Calculated properties

## α-NiMoO4
optB88-vdW results
largest on-site spin moment: 1.524 μB
lab value: ordered moment = 1.62 μB (for Ni, 1.5 K, neutron powder diffraction)

## Ga4Al3N5P2 [Cm], Ge substitutional on Ga (GeGa) (site 3 of 4), 1 in every 8 substituted
DFT-r2SCAN results
unit-cell edge length a: 24.65 Å
b lattice parameter: 3.352 Å
lattice parameter c: 4.580 Å
mean distance between the dopant and its 4 nearest neighbours: 1.924 Å
relative change in mean atomic volume: 0.154 %

## TiFeCoGa [F-43m]
HISS results
calculated energy gap: 1.50 eV

## W2Cr, slab model of the (101) surface, approximately 12 Å thick, {310} in cubic notation
DFT-r2SCAN results
density of electronic states g(E) within roughly 0.2 eV on either side of the Fermi level: 0.661 states/eV per atom

## Mg2AuGaSe4 [I-42m]
DFT-r2SCAN results
unit-cell edge length a: 5.959 Å
lattice parameter c: 11.39 Å

## Mg6AgAl [I4/mmm]
EAM (force field) results
remark: doubtful: it relaxed to a cell whose proportions differ from the given one's by over 8%
wavenumber of the lowest-lying optical phonon at the Brillouin zone centre (negative if imaginary): 89.75 cm⁻¹

## W2C [Pbcn], Si substitutional on C (SiC), 1 in every 8 substituted
SCAN+rVV10 results
density of electronic states g(E) within roughly 0.4 eV on either side of the Fermi level: 0.470 states/eV per atom

## InAl5P4Sb2 [P3m1], neutral In antisite on the P site (InP) (site 4 of 4), 48-atom supercell, referenced to the pure elements
DFT-HSE06 results
remark: doubtful: it includes the strain energy of another functional's geometry
defect formation enthalpy ΔH_f: 3.55 eV

## B2 TiCo, In substitutional on Ti (InTi), 1 in every 16 substituted
DFT-r2SCAN results
unit-cell edge length a: 2.996 Å
mean distance between the dopant and its 8 nearest neighbours: 2.678 Å
relative change in mean atomic volume: 0.735 %

## BaRh2In [R-3m], (11-20) surface, 4.6 Å film
DFT-r2SCAN results
mean NN distance: 2.662 Å
vertical distance between the film's topmost and bottommost nuclei: 2.859 Å
minimum atomic pair distance r_min: 2.485 Å

## TiNbSi2As2 [P4mm], neutral Nb antisite on the Ti site (NbTi), simulation box of 24 atoms
rev-vdW-DF2 results
density of electronic states g(E) within roughly 0.4 eV on either side of the Fermi level: 0.286 states/eV per atom

## CV2 [P-3m1]
DFT-PBEsol results
density of electronic states g(E) within roughly 0.4 eV on either side of the Fermi level: 0.633 states/eV per atom

## TaPO5 [P4/nmm]
MACE-MPA-0 (machine-learned potential) results
stiffness matrix element C44: 51.60 GPa
Voigt-Reuss-Hill Poisson ratio ν_VRH: 0.262
v_L (polycrystal): 6.135 km s⁻¹
transverse elastic wave velocity in the polycrystal: 3.486 km s⁻¹
Debye temperature derived from elastic moduli: 500.5 K

## Bi2Ti2O7(110) surface [C2/m], 11.2 Å thin film
vdW-DF3-opt2 results
remark: doubtful: it includes the strain energy of another functional's geometry
surface energy σ: 0.66 J m-2

## Cr2InS4 [I41/amd], Cu substituting for Cr, 1 in 8
DFT-HSE06 results
net μ_spin per cell: 22.58 μB
largest on-site spin moment: 3.336 μB

## Ca4InSb [P4/mmm], neutral Sb-on-Ca antisite, 24-atom cell, from the pure elements
DFT-r2SCAN results
defect formation enthalpy ΔH_f: 0.45 eV

## Sr3In4Al2(010) surface [C2/m], 7.3 Å thin film
DFT-PBEsol results
density of electronic states g(E) within roughly 0.2 eV on either side of the Fermi level: 0.747 states/eV per atom

## Zr6ZnSb2(10-10) surface [P-62m], 19.8 Å thin film
DFT-HSE06 results
remark: doubtful: it includes the strain energy of another functional's geometry
surface energy σ: 1.77 J m-2

## WMoS3Se [P2/m], sheet, 2 layers
rVV10 results
hole effective mass m_h* harmonically averaged over directions: 1.274 m0

## CuSeO4 [P-1], H substitutional on O (HO) (site 2 of 4), 1 in every 24 substituted
DFT-r2SCAN results
remark: doubtful: a label or description may not fit the structure that was computed
avg. dopant–NN distance: 1.505 Å

## AuAgIn(110) surface [I4mm], 15.2 Å thin film
optB86b-vdW results
density of electronic states g(E) within roughly 0.2 eV on either side of the Fermi level: 0.302 states/eV per atom

## Sc10Sb5As3Se2 [Pm]
DFT (LDA) results
remark: doubtful: it includes the strain energy of another functional's geometry
formation energy per atom: -1.30 eV per atom

## InGaS3 [P61], Cl substitutional on S (ClS) (site 2 of 3), 1 in every 18 substituted
HISS results
calculated width of the largest electronic gap close to E_F: 1.954 eV
calculated HOMO-LUMO gap: 0.829 eV
net μ_spin per cell: 1 μB
largest on-site spin moment: 0.303 μB
lab value: undoped InGaS3 (P61): band gap = 2.73 eV (imaging spectroscopic ellipsometry)

## ordered GeS0.25Se0.75 [P21/m]
rVV10 results
mean atomic volume: 24.4 Å3/atom

## LiInF3 [P-1], (001) surface, 13.2 Å film
DFT-HSE06 results
calculated energy gap: 0.00 eV

## LaPtPdIn(11-20) surface [P-6m2], 11.5 Å thin film
HSE03 results
remark: doubtful: it includes the strain energy of another functional's geometry
surface energy σ: 1.08 J m-2

## CsTlTe [P3m1]
DFT (LDA) results
calculated energy gap: 1.51 eV

## Mg3Zr4 [P63/m], Al substitutional on Mg (AlMg), 1 in every 12 substituted
TM results
remark: doubtful: it includes the strain energy of another functional's geometry
substitutional energy: -0.59 eV

## Al2InGaSe2S2 [Cm]
TPSSh results
remark: doubtful: it includes the strain energy of another functional's geometry
alloy formation enthalpy from the Cm parent compounds In3GaSe2S2 and Al3GaSe2S2: -1.551 meV/atom

## V3CrRh20 [Fmm2]
r2SCAN+rVV10 results
density of electronic states g(E) within roughly 0.4 eV on either side of the Fermi level: 1.085 states/eV per atom
alloy formation enthalpy from the P-62m parent compounds CrRh5 and VRh5: -1.911 meV/atom

## Sn2S3Te [C2/m], sheet, 1 layer
r2SCAN+D3(BJ)-ATM+SOC results
VBM depth below vacuum: 6.14 eV

## Ta3WSe8 [Cm], neutral vacancy on the Se sublattice (VSe) (site 4 of 8), simulation box of 36 atoms
r2SCAN+D3(BJ) results
density of electronic states g(E) within roughly 0.4 eV on either side of the Fermi level: 0.314 states/eV per atom